First-principles data

| formula | space group | case | experiment | theory | remark | result |
|---|---|---|---|---|---|---|
| ordered In0.5Ga0.5Bi | P3m1 | - | - | DFT (PBE) | - | cell volume per atom 37 A^3/atom |
| BaO | P4/nmm | keeping the PbO lattice | unstrained BaO (Fm-3m): highest zone-centre phonon = 146 cm⁻¹ (infrared TO mode) | PBE+D3(BJ) | without LO-TO splitting | highest optical phonon frequency at Γ 440 cm^-1 |